Computed values

VNbCrN3 (space group P-6, no. 174) was studied in DFT-PBEsol, where its DOS near EF (about ±0.4 eV) equals 0.414 states/eV per atom, its spin polarisation in the vicinity of the Fermi level equals 51.90 % and its largest local spin magnetic moment μ_spin equals 1.132 Bohr magnetons.
Within DFT-PBEsol, PdPt2Co3O6 (space group C2/m) (at 16 GPa) is found to have a DOS near EF (about ±0.4 eV) of 0.249 states/eV per atom.
Within DFT-PBEsol, NdGa3 (space group Pm-3m) (-0.8% biaxial strain in the (001) plane) is found to have a DOS near EF (about ±0.4 eV) of 1.605 states/eV per atom, an energy difference ΔE with respect to the unstrained lattice of 1.143 meV atom⁻¹ and an avg. in-plane stress (+ = tension) of -1.289 GPa.
ZnAg2GeH8 (space group P3m1, no. 156) was studied in AM05, where its DOS near EF (about ±0.4 eV) equals 0.111 states/eV per atom.
Within DFT-PBE, CoNi4Si10 (space group R-3m) (-1% uniaxial strain along [0001]) is found to have a DOS near EF (about ±0.4 eV) of 0.239 states/eV per atom, an energy difference ΔE with respect to the unstrained lattice of 0.927 meV atom⁻¹ and a σ_uniaxial (tensile > 0) of -2.326 GPa.
Within r²SCAN+SOC, TaMoSi2 (space group Pmm2, no. 25) (at a pressure of 2.5 GPa) is found to have a DOS near EF (about ±0.4 eV) of 0.518 states/eV per atom.
Pb3HfNb2O9 (space group Cmmm) (-2.4% biaxial strain in the (001) plane) was studied in DFT-PBEsol, where its DOS near EF (about ±0.4 eV) equals 0.303 states/eV per atom and its avg. in-plane stress (+ = tension) equals -10.86 GPa.
CdTi2Si (space group Pmmm, no. 47) was studied in PBE+rVV10L, where its DOS near EF (about ±0.4 eV) equals 0.869 states/eV per atom.
Within DFT-PBEsol, RuCuAl4 (space group P4/nmm) (+1% biaxial strain in the (001) plane) is found to have a DOS near EF (about ±0.4 eV) of 0.421 states/eV per atom.
Within PBE+D3(BJ), ordered MoS0.75Te1.25 (space group Pm, no. 6) ((001) plane strained biaxially by +3%, remaining dimensions unchanged) is found to have a DOS near EF (about ±0.4 eV) of 0.406 states/eV per atom, an energy difference ΔE with respect to the unstrained lattice of 22.73 meV atom⁻¹ and an avg. in-plane stress (+ = tension) of 5.426 GPa.
ordered Hf0.5Ti1.5NbN3 (space group P3m1, no. 156) (at a pressure of 2 GPa) was studied in RPBE, where its DOS near EF (about ±0.4 eV) equals 0.419 states/eV per atom.
ordered W0.5Mo0.5B2 (space group P-3m1, no. 164) (ordered, space group P-3m1, 14% unlike pairs) was studied in DFT (LDA), where its DOS near EF (about ±0.4 eV) equals 0.289 states/eV per atom.
Within GFN1-xTB (tight binding), ordered NbW0.5Mo0.5S4 (space group Pmm2, no. 25) ((010) plane strained biaxially by +3%) (remark: doubtful: it relaxed to a cell whose proportions differ from the given one's by over 8%) is found to have a DOS near EF (about ±0.4 eV) of 0.527 states/eV per atom, an energy difference ΔE with respect to the unstrained lattice of 16.98 meV atom⁻¹ and an avg. in-plane stress (+ = tension) of 4.971 GPa.
RuCa2O4 (space group Cmce, no. 64) was studied in DFT-PBEsol, where its DOS near EF (about ±0.4 eV) equals 0.413 states/eV per atom, its spin polarisation in the vicinity of the Fermi level equals -11.81 % and its largest local spin magnetic moment μ_spin equals 0.816 Bohr magnetons. Experimentally, RuCa2O4 (S-Pbca (insulating)) has an ordered moment of 1.3 μB (for Ru, neutron powder diffraction).
Within DFT-PBEsol, In4B4As3Sb5 (space group Pmm2, no. 25) (under uniaxial strain of +0.75% in the [100] direction) is found to have a DOS near EF (about ±0.4 eV) of 0.197 states/eV per atom, an energy difference ΔE with respect to the unstrained lattice of 0.093 meV atom⁻¹ and a σ_uniaxial (tensile > 0) of 0.378 GPa.
MnMg6LiO8 (space group P4/mmm, no. 123) ((100) plane strained biaxially by +2%) was studied in rev-vdW-DF2, where its DOS near EF (about ±0.4 eV) equals 0.049 states/eV per atom and its largest local spin magnetic moment μ_spin equals 3.610 Bohr magnetons.
Ta5N6 (space group P6_3/mcm, no. 193) ((0001) plane strained biaxially by +2%, remaining dimensions unchanged) was studied in DFT-PBEsol (remark: doubtful), where its DOS near EF (about ±0.4 eV) equals 0.286 states/eV per atom.
Within DFT-PBE, ZnMnMgN3 (space group Cc, no. 9) ((100) plane strained biaxially by +2.4%, remaining dimensions unchanged) is found to have a DOS near EF (about ±0.4 eV) of 0.223 states/eV per atom, a spin polarisation in the vicinity of the Fermi level of 31.29 %, a largest local spin magnetic moment μ_spin of 1.546 Bohr magnetons, an energy difference ΔE with respect to the unstrained lattice of 12.14 meV atom⁻¹ and an avg. in-plane stress (+ = tension) of 7.106 GPa.
Within SCAN, Al6AgCo3Ni2 (space group P-3m1, no. 164) is found to have a DOS near EF (about ±0.4 eV) of 0.606 states/eV per atom.
Within AM05, cubic perovskite CoSrO3 (space group Pm-3m, no. 221) (magnetic moments reversed on every other (110) plane) is found to have a DOS near EF (about ±0.4 eV) of 0.870 states/eV per atom and a largest local spin magnetic moment μ_spin of 1.818 Bohr magnetons. In the lab, CoSrO3 (cubic perovskite, Pm-3m) shows an ordered moment of 2.5 μB (single crystal, for Co, high-pressure synthesis).
TaZr2HfSe8 (space group C2/m, no. 12) was studied in rev-vdW-DF2 (remark: doubtful), where its DOS near EF (about ±0.4 eV) equals 0.280 states/eV per atom.
BaMoP2O8 (space group C2/m) (+1% uniaxial strain along [001]) was studied in DFT-PBEsol (remark: doubtful), where its DOS near EF (about ±0.4 eV) equals 0.245 states/eV per atom and its spin polarisation in the vicinity of the Fermi level equals 99.31 %.
Within DFT-PBEsol, Mn2Ca2N (space group P4/mmm, no. 123) ((001) plane strained biaxially by -1%) is found to have a DOS near EF (about ±0.4 eV) of 0.826 states/eV per atom.
ordered Hf0.5Zr0.5NbO4 (space group Amm2, no. 38) was studied in DFT-r2SCAN, where its DOS near EF (about ±0.4 eV) equals 0.566 states/eV per atom.
NiAs-type CrTe (space group P63/mmc) (no spin) was studied in DFT-PBEsol, where its DOS near EF (about ±0.4 eV) equals 1.037 states/eV per atom.
Nb3HfO8 (space group Cm, no. 8) was studied in DFT-PBEsol (remark: doubtful), where its DOS near EF (about ±0.4 eV) equals 0.391 states/eV per atom.
La-123 (Cu3Ba2LaO7) was studied in DFT-PBEsol (remark: doubtful), where its DOS near EF (about ±0.4 eV) equals 0.357 states/eV per atom.
Within r²SCAN+D3(BJ)-ATM, NbW2VS8 (space group Pmm2, no. 25) is found to have a DOS near EF (about ±0.4 eV) of 0.173 states/eV per atom, a spin polarisation in the vicinity of the Fermi level of -33.87 % and a largest local spin magnetic moment μ_spin of 1.037 Bohr magnetons.
Within GFN1-xTB (tight binding), ordered Zr0.25Ti0.75Se2 (space group P-4m2, no. 115) ((100) plane strained biaxially by +2%) is found to have a DOS near EF (about ±0.4 eV) of 1.001 states/eV per atom, an energy difference ΔE with respect to the unstrained lattice of 4.602 meV atom⁻¹ and an avg. in-plane stress (+ = tension) of 1.645 GPa.
ordered Zr0.5Ti0.5O (space group P-6, no. 174) was studied in DFT-PBEsol, where its DOS near EF (about ±0.4 eV) equals 0.169 states/eV per atom.
Within DFT-PBE, FeSe (space group R-3m, no. 166) (cell parameters taken from MnSe) is found to have a DOS near EF (about ±0.4 eV) of 1.282 states/eV per atom and a largest local spin magnetic moment μ_spin of 3.167 Bohr magnetons.
Within SCAN, MoW2Nb (space group P2/m, no. 10) is found to have a DOS near EF (about ±0.4 eV) of 0.410 states/eV per atom.